GGA-PBE predicts that a sheet of SnMgO2 (-2% biaxial strain in its plane) has an energy relative to the unstrained cell of 3.765 meV/atom and a mean in-plane stress, positive in tension of -1.916 N/m.
As measured, unstrained ZnS (4-layer polytype, P63mc) has a volume of 19.81 Å³/atom (diffraction). AM05 gives 4H-zinc(II) sulfide (biaxial ε_∥ = +0.8%, (0001) plane) a volume of 19.4 Å³ per atom.
LDA gives MnFe5Se6 in P-3m1, trigonal (+2.4% biaxial strain in (0001), no Poisson relaxation) a density of states within about 0.4 eV of the Fermi level of 1.145 states/eV per atom, a spin polarisation near the Fermi level of -19.44 %, a largest spin moment on one atom of 3.093 μB and a mean in-plane stress, positive in tension of 4.684 GPa.
PBEsol+D3(BJ) predicts that Ga5AlN6 in Cm, monoclinic (biaxial ε_∥ = +1.5%, (100) plane) has an electron effective mass of 0.17 electron masses.